Computed values

compound & space group & method & remark & maximum zone-center phonon frequency (no LO-TO splitting) [cm-1] & experiment \\
\hline
zinc-blende GaN & F-43m & optB88-vdW & without LO-TO splitting & 528 & highest zone-centre phonon = 552 cm⁻¹ \\
BiTaC2 & R3m & PET-OMat-S+D3(BJ) (machine-learned potential) & without LO-TO splitting & 740 & - \\